Calculated properties

Task: estimate the r²SCAN result for MgMn5Se6 (space group P-62m).
Answer: volume 24.4 Å^3/atom

Task: estimate the GGA-PBEsol result for rhombohedral CoAgCu₅ (space group No. 160).
Answer: volume 12.1 Å^3/atom

Q: What does r²SCAN give for orthorhombic In₂Al₃As₃Bi₂ (space group No. 44)?
A: The volume is 28.5 Å^3/atom.

Q: What does PET-OMat-S+D3(BJ) (machine-learned potential) give for beta-mercury sulfide (space group No. 216) (-2.4% uniaxial strain along [111])?
A: The volume is 25.7 Å^3/atom.
As measured, unstrained HgS (F-43m) has a volume of 25.05 Å³/atom (diffraction).

Q: What does EAM (force field) give for FeCo3Au3 (space group Cm) (-3% uniaxial strain along [100])?
A: The volume is 13.6 Å^3/atom.

Task: estimate the PET-OMat-S (machine-learned potential) result for tetragonal NaLiMoO₄ (space group No. 82).
Answer: volume 16.6 Å^3/atom

Q: What does GGA-PBEsol give for tetragonal Cr₇Ga (space group No. 139) (remark: doubtful)?
A: The volume is 11.7 Å^3/atom.

Task: estimate the r²SCAN result for tetragonal LaAg₂InO₂Se₂ (space group No. 99).
Answer: volume 19.0 Å^3/atom

Task: estimate the HSE result for rhombohedral V₄TiC₅ (space group No. 166) (-2% biaxial strain in the (0001) plane).
Answer: volume 8.6 Å^3/atom

Task: estimate the r²SCAN+rVV10 result for tetragonal Co₂CuAl₃ (space group No. 123) (+0.75% biaxial strain in the (100) plane).
Answer: volume 11.8 Å^3/atom

Q: What does vdW-DF3-opt1 give for tetragonal Hf₂Ge (space group No. 140) (+3% uniaxial strain along [110])?
A: The volume is 19.0 Å^3/atom.

Q: What does r²SCAN give for orthorhombic Nb₄Al (space group No. 69) (-1.5% uniaxial strain along [001])?
A: The volume is 17.4 Å^3/atom.

Task: estimate the GGA-PBEsol result for monoclinic Ba₂Au₂HfS₅ (space group No. 12).
Answer: volume 23.2 Å^3/atom

Q: What does vdW-DF-C09 give for tetragonal CaIr₂In₂ (space group No. 139) (+1% uniaxial strain along [001])?
A: The volume is 21.6 Å^3/atom.

Q: What does MACE-MPA-0 (machine-learned potential) give for tetragonal Pd₃PtCu₄ (space group No. 123) (P4/mmm order with 50% unlike pairs)?
A: The volume is 13.8 Å^3/atom.

Task: estimate the GGA-PBEsol result for tetragonal YCoRuGe₂ (space group No. 119).
Answer: volume 16.4 Å^3/atom